{"formula": "In2Ga5PAs6", "sg": "#160", "xc": "DFT (r2SCAN)", "volume per atom [A^3/atom]": 24.0}
{"formula": "Nb3Ru4Ti", "sg": "I4/mmm", "xc": "r2SCAN+rVV10+SOC", "volume per atom [A^3/atom]": 15.3}
{"formula": "Pd2AgCu2In", "sg": "#187", "case": "at 4 gigapascals", "xc": "DFT (r2SCAN)", "volume per atom [A^3/atom]": 14.8}
{"formula": "LiAg2MoO3F3", "sg": "#146", "xc": "DFT (PBEsol)", "volume per atom [A^3/atom]": 12.9}
{"formula": "Ca3SiO", "sg": "Imma", "xc": "PET-OMat-S (machine-learned potential)", "volume per atom [A^3/atom]": 21.1, "experimental value": "Ca3SiO (Pnma): volume = 20.98 Å³/atom (diffraction)"}
{"formula": "Ti3InN", "sg": "Pm-3m", "case": "-1% biaxial strain in the (001) plane", "xc": "SOGGA", "volume per atom [A^3/atom]": 14.2}
{"formula": "Sr2BiSbO6", "sg": "#148", "case": "at 12 gigapascals", "xc": "DFT (PBEsol)", "volume per atom [A^3/atom]": 13.6}
{"formula": "Hf6GaSi", "sg": "#187", "xc": "TM", "volume per atom [A^3/atom]": 19.2}
{"formula": "ordered Cs0.5Rb1.5PBr5", "sg": "#25", "case": "at 1.5 gigapascals", "xc": "hybrid DFT (HSE06)", "volume per atom [A^3/atom]": 33.8}
{"formula": "ordered Ga0.75Al0.25Te0.25Se0.75", "sg": "#156", "case": "+0.5% biaxial strain parallel to (0001)", "xc": "rev-vdW-DF2", "volume per atom [A^3/atom]": 26.6}
{"formula": "Y4HfRh5", "sg": "#123", "case": "+1% [001] uniaxial strain", "xc": "PET-OMat-S (machine-learned potential)", "volume per atom [A^3/atom]": 19.7}
{"formula": "Ba2SrO3", "sg": "#12", "case": "ordered C2 structure", "xc": "SevenNet-0 (machine-learned potential)", "volume per atom [A^3/atom]": 20.5}
{"formula": "ordered Co2AlSi1.5Ge0.5", "sg": "#8", "case": "at 5 gigapascals", "xc": "DFT (r2SCAN)", "volume per atom [A^3/atom]": 12.0}
{"formula": "KBiSTe", "sg": "R3m", "case": "R3m order with 33% unlike pairs", "xc": "DFT (PBEsol)", "volume per atom [A^3/atom]": 31.0}
{"formula": "LiNi2Al", "sg": "#123", "xc": "hybrid DFT (HSE06)", "volume per atom [A^3/atom]": 11.3}
{"formula": "Ti5Mo4", "sg": "#164", "case": "+1.2% biaxial strain parallel to (10-10)", "xc": "PET-OMat-S (machine-learned potential)", "volume per atom [A^3/atom]": 16.2}
{"formula": "FeNi4", "sg": "#87", "xc": "MACE-MPA-0 (machine-learned potential)", "volume per atom [A^3/atom]": 11.1}
{"formula": "Mg2SiO4", "sg": "#164", "case": "-2.25% [1-100] uniaxial strain", "xc": "rigid-ion Morse (force field)", "volume per atom [A^3/atom]": 10.7, "experimental value": "unstrained Mg2SiO4 (Pnma): volume = 10.37 Å³/atom (diffraction)"}
{"formula": "Mg3BN3", "sg": "#123", "case": "+2% biaxial strain parallel to (001)", "xc": "DFT (PBEsol)", "volume per atom [A^3/atom]": 11.0, "experimental value": "unstrained Mg3BN3 (P63/mmc): volume = 12.46 Å³/atom (diffraction)"}
{"formula": "ScRu2GeSi", "sg": "#107", "xc": "SevenNet-0 (machine-learned potential)", "volume per atom [A^3/atom]": 16.7}
{"formula": "C10H2Cl2O2S2", "sg": "#15", "xc": "SevenNet-0+D3(BJ) (machine-learned potential)", "remark": "doubtful: it relaxed to a cell whose proportions differ from the given one's by over 8%", "volume per atom [A^3/atom]": 14.1}
{"formula": "ordered Cd0.75Hg0.25Se", "sg": "#25", "xc": "DFT (PBEsol)", "volume per atom [A^3/atom]": 28.4}
{"formula": "Sr2CaMgCl8", "sg": "#65", "case": "-1% biaxial strain parallel to (100)", "xc": "MACE-MPA-0 (machine-learned potential)", "volume per atom [A^3/atom]": 29.5}
{"formula": "BaCdO2", "sg": "P4/nmm", "xc": "DFT (LDA)", "volume per atom [A^3/atom]": 17.0, "experimental value": "BaCdO2 (Pnma): volume = 16.86 Å³/atom (diffraction)"}